DFT results

Within the study of a defect in DD-RSH-CAM (with r²SCAN+rVV10's lattice and size correction), Na replacing Sn (NaSn) in SnAg2Te2Se (Cmc21, no. 36) is found to have a defect acceptor level above the VBM (DD-RSH-CAM) of 0.51 eV and a depth of the deepest CTL from the closest band edge (DD-RSH-CAM functional) of 0.30 eV. a Ti8ON3(11-1) slab (C2/m, no. 12) was studied in r2SCAN meta-GGA, where its specific surface energy equals 1.89 J m-2. Nb8CrCo7La8Ca8O48 (P1, no. 1) was studied in r²SCAN+U, where its magnetic moment per atom equals 0.01 μB/atom. Within r2SCAN meta-GGA, a (110)-oriented surface of Zr3Sb (zirconium antimonide) (I-4, no. 82) is found to have a r²SCAN adsorption energy E_ads of molecularly adsorbed H2O of -0.96 eV. Within r²SCAN+rVV10, with faces that a learned potential relaxed and DFT didn't, Mg2ZnS3 (magnesium zinc sulfide) (Cmc21, no. 36) is found to have an E_form of a 5 nm particle from MLFF-relaxed slabs not re-relaxed in DFT of -1.282 eV per atom. Within the study of adsorption in HSE06+D4 (starting from r²SCAN's structures), a (111)-oriented surface of Y2FeCrO6 (yttrium iron chromium oxide) (P21/c, no. 14) is found to have an energy of adsorption of H2O from the D4-corrected HSE06 hybrid functional of -1.13 eV. Within r2SCAN meta-GGA, Al24VB7N32 (P1) is found to have a volume per atom of 9.7 Å³/atom. A neutral vacant Pd site (VPd) in Cu3Au-type Cu3Pd was studied in r2SCAN meta-GGA, where its change in total cell magnetization due to one vacancy equals 0.00 Bohr magnetons. Within HSE06 hybrid DFT, 3C-AlN (carriers: electrons) is found to have a HSE06 electron effective mass along the lightest direction of 0.37 mₑ, an effective mass m* of electrons along the axis of largest mass from the HSE06 hybrid functional of 0.37 mₑ, an assured HSE06 electron DOS effective mass of 0.77 mₑ, a Nv*K* (electrons, HSE06) of 3 and an assured n-type complexity factor calculated with the HSE06 hybrid functional of 3. Within r2SCAN meta-GGA, YRh4Ge6 (yttrium rhodium germanide) (I-42m, no. 121) is found to have a ρ of 8.10 g/cc, an E_compound − E_competing phases of 33 meV per atom, an E_coh per atom of 5.07 eV per atom and a N(EF) of 0.30 per eV per atom. NdScSi (neodymium scandium silicide) (I4/mmm, no. 139) was studied in GGA-PBEsol, where its enthalpy of formation equals -0.65 eV per atom. Within r²SCAN+rVV10, intermetallic Ca3Y (P4/nmm, no. 129) is found to have a ρ of 2.18 g/cc, an E_compound − E_competing phases of 38 meV per atom, an E_coh per atom of 2.71 eV per atom and a N(EF) of 1.00 per eV per atom. Sr3CaRu2O9 (strontium calcium ruthenium oxide) (P21/c, no. 14) was studied in r2SCAN meta-GGA, where its volume per atom equals 13.1 Å³/atom. In experiments on it, the volume is 13.14 Å³/atom (diffraction). Sc3Ge4 (scandium germanide) (Cmcm, no. 63) was studied in r2SCAN meta-GGA, where its volume per atom equals 19.0 Å³/atom. Within r2SCAN meta-GGA, Y8CN3 (R-3m, no. 166) is found to have a maximum magnetic moment on an individual atom of 0.16 Bohr magnetons, a saturation magnetisation μ_0M_s of 0.00 T, a magnitude of the spin polarisation P at the Fermi energy of 0.00 % and a ferromagnetic stabilization energy relative to the lowest competing magnetic order of -8 meV per magnetic atom. Zn2Si2AsP3 (C2, no. 5) was studied in r2SCAN meta-GGA, where its volume per atom equals 19.5 Å³/atom.